Computed values

Within GGA-PBEsol, HfNaS$_{2}$ [R-3m] is found to have a volume of 19 Å³/atom.
CaMg$_{2}$NBi [P4/mmm] was studied in DFT-LDA, where its volume equals 18 Å³/atom.
Within r²SCAN, AlCo$_{2}$V [Fm-3m] is found to have a volume of 12 Å³/atom.
Within SevenNet-l3i5+D3(BJ) (machine-learned potential), Mg$_{2}$KBO$_{3}$Cl$_{2}$ [R32] is found to have a volume of 21 Å³/atom.
Within MACE-MPA-0 (machine-learned potential), AlRh$_{4}$Mg$_{2}$Si [P4/mmm] is found to have a volume of 14 Å³/atom.
GaZn$_{2}$Ti$_{3}$ [P-3m1] was studied in BEEF-vdW, where its volume equals 16 Å³/atom.
In the lab, InSb (F-43m) shows a volume of 33.98 Å³/atom (diffraction). InSb-I was studied in GGA-PBEsol, where its volume equals 35 Å³/atom.
LaCu2Zn3 [P6/mmm] was studied in r²SCAN, where its volume equals 17 Å³/atom.
Within HSE, V$_{2}$TiSrO$_{8}$ [P-3m1] is found to have a volume of 15 Å³/atom.
SnCo$_{4}$Ag [F-43m] was studied in TM, where its volume equals 13 Å³/atom.
As measured, ZnCO3 (R-3c) at ambient pressure has a volume of 9.39 Å³/atom (diffraction). Within PET-MAD-S 1.6 (machine-learned potential), calcite-type ZnCO$_{3}$ (P = 3 GPa) is found to have a volume of 9 Å³/atom.
Within vdW-DF2, WTi$_{2}$C$_{2}$Si [P3m1] is found to have a volume of 13 Å³/atom.
Ca$_{2}$GeSe$_{3}$ [P-3m1] was studied in r²SCAN, where its volume equals 25 Å³/atom.
Cs2SnBrCl3I2 [Fmm2] (+2% biaxial strain in the (100) plane) was studied in r²SCAN, where its volume equals 38 Å³/atom.
Pb5S4Te [R-3m] (-2% biaxial strain in the (11-20) plane) was studied in GGA-PBEsol, where its volume equals 26 Å³/atom.
When unstrained Pt3Fe (Pm-3m) is measured, the volume is 14.42 Å³/atom (diffraction). L12 Pt$_{3}$Fe [Pm-3m] ((001) plane strained biaxially by +0.8%) was studied in r²SCAN (remark: not the ground state), where its volume equals 15 Å³/atom.
Within GGA-PBEsol, WV$_{2}$ [P-3m1] is found to have a volume of 14 Å³/atom.
Within r2SCAN+SOC, MoW$_{2}$Ti$_{2}$Ta [Amm2] is found to have a volume of 16 Å³/atom.
Within HSE, Ga$_{4}$NAs$_{2}$Sb [I-4] is found to have a volume of 21 Å³/atom.
Within GGA-PBEsol, NiCoMn$_{2}$ [I-4m2] (remark: doubtful) is found to have a volume of 11 Å³/atom.
Ag$_{3}$SF$_{2}$ [C2/m] was studied in r²SCAN, where its volume equals 16 Å³/atom.
GaRh$_{3}$ [Pm-3m] was studied in GGA-PBEsol, where its volume equals 14 Å³/atom.
Within GGA-PBEsol, Rb2BeO2 [I4/mmm] is found to have a volume of 20 Å³/atom.
Al$_{2}$BP$_{3}$ [P3m1] (P = 3 GPa) was studied in GGA-PBEsol, where its volume equals 17 Å³/atom.
In$_{4}$Cu$_{2}$SbPTe$_{4}$ [C222] was studied in BEEF-vdW, where its volume equals 32 Å³/atom.
CdSr$_{2}$Sb$_{2}$ [Cmc2$_{1}$] (+1% uniaxial strain parallel to [001]) was studied in PET-MAD-S 1.6 (machine-learned potential), where its volume equals 34 Å³/atom.
Within HSE, HfNa$_{2}$Li$_{2}$Te$_{4}$ [C222] is found to have a volume of 54 Å³/atom.
Measurements on PdS (P42/m) find a volume of 17.07 Å³/atom (diffraction). Within DFT-LDA, PdS [P4$_{2}$/mmc] is found to have a volume of 18 Å³/atom.
Within DFT-LDA, SbTeCl [P6$_{3}$mc] is found to have a volume of 29 Å³/atom.
NbBiBa$_{2}$O$_{6}$ [R-3] ((0001) plane strained biaxially by -2%) was studied in r2SCAN+D3(BJ)-ATM, where its volume equals 15 Å³/atom.
AlSc$_{2}$Y$_{3}$N$_{6}$ [Cmmm] was studied in r²SCAN, where its volume equals 13 Å³/atom.
Within GGA-PBEsol, Mo$_{2}$Ti [Cmme] is found to have a volume of 16 Å³/atom.